Calculated properties

| formula | space group | case | lab value | theory | remark | result |
|---|---|---|---|---|---|---|
| Cs6Fe2O5 | Cm | - | - | TASK | - | maximum local spin moment 3.581 Bohr magnetons |
| Ca2CoO3 | Immm | - | - | r²SCAN | - | maximum local spin moment 0.996 Bohr magnetons |
| MoBiF₆ | R3̄, rhombohedral | - | - | mBEEF | - | maximum local spin moment 2.619 Bohr magnetons |
| ilmenite-type NiTiO₃ | - | - | ordered moment = 2.25 μB (ilmenite, for Ni) | PBEsol+SOC | not the ground state | maximum local spin moment 1.501 Bohr magnetons; largest magnitude of the atomic orbital moment μL 0.144 Bohr magnetons |
| delafossite LaCuO₂ | - | substitutional As on the Cu site, sublattice concentration 1/8 | - | GGA-PBEsol | doubtful: differences from other cells or methods may come from unequal k-meshes, smearings or other settings | maximum local spin moment 0.413 Bohr magnetons |
| BaEu₂NiO₅ | Immm, orthorhombic | - | - | HSE | - | maximum local spin moment 5.977 Bohr magnetons |
| CsScMnBr6 | P312 | - | - | PBEsol+SOC | - | maximum local spin moment 4.409 Bohr magnetons; largest magnitude of the atomic orbital moment μL 0.012 Bohr magnetons |
| K₃NiO₂ | P4₂/mnm, tetragonal | - | - | HSE | - | maximum local spin moment 0.935 Bohr magnetons |
| Cs4RuO4 | I4/m | - | - | GGA-PBEsol | not the ground state | maximum local spin moment 1.048 Bohr magnetons |
| Fe₅CoPd₂Pt₂ | Pmm2, orthorhombic | - | - | HSE | - | maximum local spin moment 3.572 Bohr magnetons |
| BaMgBiF | P4/nmm, tetragonal | substitutional Ag on the Mg site, sublattice concentration 1/8 | - | r2SCAN+rVV10 | - | maximum local spin moment 0.112 Bohr magnetons |
| RbNaMg₂P₂ | P4mm, tetragonal | neutral vacant Na site, 24 atoms per supercell | - | r²SCAN | - | maximum local spin moment 0.112 Bohr magnetons |
| Ca₈Y₁₅PbO₃₂ | R3̄m, rhombohedral | - | - | r²SCAN | - | maximum local spin moment 0.201 Bohr magnetons |
| β-MgMoO₄ | - | substitutional Ga on the Mg site (site 2 of 2), doped with 12.5% gallium | - | r²SCAN | doubtful: differences from other cells or methods may come from unequal k-meshes, smearings or other settings | maximum local spin moment 0.381 Bohr magnetons |
| Ba2RuO2Se2 | C2/m | (010) surface, 6.0 Å film | - | HSE | - | maximum local spin moment 1.408 Bohr magnetons |
| KSmPdO₃(100) | C2/m, monoclinic | film thickness 6.3 Å | - | HSE | - | maximum local spin moment 4.928 Bohr magnetons |
| Cu₂Ge₃O₈(110) | C2/m, monoclinic | film thickness 9.7 Å | - | HSE | not the ground state; doubtful: two programs disagree under PBEsol | maximum local spin moment 0.783 Bohr magnetons |
| CrZrTaC₃ | Imm2, orthorhombic | substitutional N on the C site (site 1 of 3), sublattice concentration 1/15 | - | GGA-PBEsol | doubtful: the result may have an error that comes from the set-up or the analysis | maximum local spin moment 1.822 Bohr magnetons |
| ilmenite-type LiNbO₃ | - | substitutional Ir on the Nb site, sublattice concentration 1/8 | - | r²SCAN | doubtful | maximum local spin moment 0.955 Bohr magnetons |
| brownmillerite Sr₂In₂O₅ | Ima2, orthorhombic | substitutional Hg on the In site (6-fold site), sublattice concentration 1/8 | - | r²SCAN | - | maximum local spin moment 0.231 Bohr magnetons |
| ScInCrF₆ | C2, monoclinic | - | - | PBEsol+U | - | maximum local spin moment 3.753 Bohr magnetons |
| BaRuCoO5 | C2/c | - | - | r²SCAN | doubtful | maximum local spin moment 2.663 Bohr magnetons; D(E) averaged from about 0.4 eV below to about 0.4 eV above EF 0.617 states/eV per atom; DOS spin polarization near EF -1.61 % |
| SrAgCrTe₃(010) | P2₁/m, monoclinic | film thickness 8.4 Å | - | TASK | - | maximum local spin moment 3.772 Bohr magnetons |
| NbMoSeTe₃ | P3m1, trigonal | - | - | HSE | - | maximum local spin moment 0.660 Bohr magnetons |
| La₃UAs₄ | Pm3̄m, cubic | - | - | r2SCAN+SOC | doubtful: the cells may be in different spin or electronic states, so their differences needn't come from the stated change | maximum local spin moment 2.156 Bohr magnetons; largest magnitude of the atomic orbital moment μL 3.841 Bohr magnetons |
| Sr3CaRu2O9 | P21/c | - | ordered moment = 1.77 μB (for Ru, 1.5 K, neutron powder diffraction) | PBEsol+SOC | not the ground state; doubtful: the moment doesn't fit the electron count, so bands are partly filled on this k-mesh | maximum local spin moment 1.778 Bohr magnetons; largest magnitude of the atomic orbital moment μL 0.035 Bohr magnetons |
| triclinic CuWO₄ | - | substitutional Re on the Cu site, sublattice concentration 1/4 | - | HSE | not the ground state; doubtful: differences from other cells or methods may come from unequal k-meshes, smearings or other settings | maximum local spin moment 1.679 Bohr magnetons |
| chalcopyrite AgInSe₂ | - | substitutional As on the Se site, sublattice concentration 1/20 | - | HISS | - | maximum local spin moment 0.389 Bohr magnetons |
| La2Mn2O3Se2 | I4/mmm | - | ordered moment = 4.5 μB (tetragonal layered, for Mn, neutron powder diffraction) | HSE | not the ground state | maximum local spin moment 4.186 Bohr magnetons |
| double perovskite CrMn₂SbO₆ | - | - | ordered moment = 4.8 μB (for Mn, 2 K, neutron powder diffraction) | WC | not the ground state | maximum local spin moment 4.570 Bohr magnetons |
| CrAlSe₃ | Cmc2₁, orthorhombic | freestanding sheet, 1L nanosheet | - | r²SCAN | - | maximum local spin moment 3.051 Bohr magnetons |
| NaLi2Sb | Fm-3m | neutral Li-on-Sb antisite, 32-atom cell | - | r2SCAN+SOC | - | maximum local spin moment 0.017 Bohr magnetons |